1. the reaction CH2CN* → CHCN* + H* on Si-terminated CoSi2(111): harmonic transition-state theory on rev-vdW-DF2 (remark: this method missed its lab check on barriers) log₁₀ of the forward rate constant k_f (s⁻¹) at 200 °C 4.5, log₁₀ of the forward rate constant k_f (s⁻¹) at 300 °C 6.2, log₁₀ of the forward rate constant k_f (s⁻¹) at 400 °C 7.4, log₁₀(k_−1/s⁻¹), reverse step, per site with θ = 1 for each reacting adsorbate, T = 300 °C 6.4
2. reaction MoCp(CO)2* → Mo(CO)2* + (Cp)* on Mo(321): harmonic transition-state theory on RPBE//rev-vdW-DF2 (remark: the saddle has no imaginary mode on a rigid slab; the barrier may be too low, as DFT didn't follow the whole path; the saddle is mainly another motion than the bond's breaking) log₁₀ of the forward rate constant k_f (s⁻¹) at 200 °C 10.6, log₁₀ of the forward rate constant k_f (s⁻¹) at 300 °C 11.0, log₁₀ of the forward rate constant k_f (s⁻¹) at 400 °C 11.3, log₁₀(k_−1/s⁻¹), reverse step, per site with θ = 1 for each reacting adsorbate, T = 300 °C 5.0
3. Zr5CuSn3 (P63/mcm, hexagonal): r2SCAN unit-cell parameter a 8.650 Å, unit-cell edge length c 5.874 Å; vs experimental value: a = 8.6, c = 5.868 Å (X-ray diffraction)
4. rutile SnO2 (P42/mnm, tetragonal), arsenic dopant on an oxygen site (As_O): r2SCAN closest arsenic–tin distance, charge state 0 2.37 Å, distance of the As atom from the lattice site, charge 0 0.60 Å